DFT results

crystal & symmetry & system & measured & theory & remark & result \\
\hline
rhombohedral sodium niobate (11$\bar{2}$0) surface & R3c, rhombohedral & 11.0 Å thick layer & - & PBE & - & electron affinity (EA) 4.04 eV \\
dhcp K & P63/mmc & (10-10) surface, 4.1 Å film & bulk K (Im-3m): band gap 0 eV (a metal, no gap) & PBE & - & calculated E$_g$ 0.00 eV \\
CoNi$_2$Si$_6$ (100) surface & I4/mmm, tetragonal & 7.6 Å thick layer & - & r²SCAN & - & surface formation energy 1.58 J m-2 \\
PbBrI & R3m, rhombohedral & - & - & LDA & - & calculated E$_g$ 2.20 eV \\
Ti$_4$CN$_3$ & R$\bar{3}$m, rhombohedral & neutral Ti vacancy (V$_{Ti}$) (next to 3 C and 3 N), vs. pure elements, 32 atoms/cell & - & PBEsol & - & formation energy 5.90 eV \\
lithium zinc germanate (010) surface & C2/m, monoclinic & 4.4 Å thick layer & - & HSE06@PBE & - & calculated minimum direct band gap 3.387 eV \\
Hf$_2$TiS$_6$ & C2/m, monoclinic & two-dimensional (2D) nanosheet, 2 monolayers & - & r²SCAN+D3(BJ) & - & cleaving energy 0.37 J m-2 \\
ordered In$_{0.6}$Ga$_{0.4}$As & Cm, monoclinic & - & - & PBE & - & a 14.11 Å; unit cell dimension b 4.249 Å; lattice constant c 10.41 Å; crystal density 5.248 g/cm3; ⟨d$_{NN}$⟩ 2.547 Å; β (conventional cell) 119.5 deg \\
ordered Ga$_{0.5}$Al$_{0.5}$As$_{0.75}$Sb$_{0.25}$ (11$\bar{2}$0) surface & R3m, rhombohedral & 8.3 Å thick layer & - & LDA & doubtful: it includes the strain energy of another functional's geometry & surface formation energy 0.73 J m-2 \\
Nb$_2$CN & Imm2, orthorhombic & - & - & PBEsol & - & N(E) within ~0.4 eV of E$_F$ 0.493 states/eV per atom \\
MnZnOS (11$\bar{2}$0) surface & P3m1, trigonal & 3.6 Å thick layer & - & PBE & - & max. atomic spin moment m$_s$ 4.225 μ_B \\
ordered Mg$_{0.5}$Hg$_{0.5}$Te$_{0.25}$Se$_{0.75}$ & R3m, rhombohedral & I replacing Se (I$_{Se}$) (site 2 of 3), 1/12 substitution & - & PBE+D3 & doubtful: it includes the strain energy of another functional's geometry & substitutional energy 0.16 eV \\
ordered Ga$_{0.5}$Al$_{0.5}$N (100) surface & Pmn2$_1$, orthorhombic & 9.4 Å thick layer & - & PBE+D3 & - & valence band maximum below the vacuum level 5.78 eV \\
Mo$_3$Ag$_2$ (100) surface & C2/m, monoclinic & 13.6 Å thick layer & - & r²SCAN+SOC & - & workfunction 4.01 eV \\
PdNi3 & P4/mmm & - & - & r²SCAN & - & N(E) within ~0.4 eV of E$_F$ 1.238 states/eV per atom; max. atomic spin moment m$_s$ 0.918 μ_B \\
titanium nitride & P$\bar{6}$m2, hexagonal & - & - & PBEsol & - & N(E) within ~0.2 eV of E$_F$ 0.685 states/eV per atom; mean Fermi velocity ⟨v$_F$⟩ 2.759 10⁵ m/s; spin polarization ratio near the Fermi energy 28.11 %; max. atomic spin moment m$_s$ 0.251 μ_B \\
TaWMo (100) surface & Fmm2, orthorhombic & 7.9 Å thick layer & - & PBE & - & N(E) within ~0.2 eV of E$_F$ 0.976 states/eV per atom \\
α-Ti & P63/mmc & (11-20) surface, 10.3 Å film & - & PBEsol & doubtful & N(E) within ~0.2 eV of E$_F$ 1.153 states/eV per atom \\
Mg$_3$NH$_3$ & Pm$\bar{3}$m, cubic & - & - & HSE06@PBE & - & calculated largest energy gap near the Fermi level 4.420 eV; calculated energy separation between the highest filled and lowest empty states 4.420 eV \\
CoNiCdGe & P4mm & - & - & PBEsol & - & stiffness matrix element C13 117.7 GPa; stiffness matrix element C33 201.9 GPa; stiffness matrix element C44 69.91 GPa; Poisson's ratio from the Hill-averaged bulk and shear moduli 0.332; polycrystalline longitudinal sound velocity 4.909 km s⁻¹; isotropic aggregate V$_S$ 2.463 km s⁻¹ \\
ScAlN2 & P4/mmm & (110) surface, 8.6 Å film & - & r²SCAN & - & valence band maximum below the vacuum level 3.73 eV \\
MoSTe & P$\bar{3}$m1, trigonal & two-dimensional (2D) nanosheet, 5 monolayers & - & LAK & doubtful & valence band maximum below the vacuum level 3.62 eV \\
NaNCO & Cm, monoclinic & - & - & HSE06@PBE & - & calculated E$_g$ 5.82 eV \\
ordered In$_{0.5}$Ga$_{0.5}$N & P$\bar{4}$m2, tetragonal & neutral In vacancy (V$_{In}$), vs. pure elements, 32 atoms/cell & - & LDA & doubtful: it includes the strain energy of another functional's geometry & formation energy 6.32 eV \\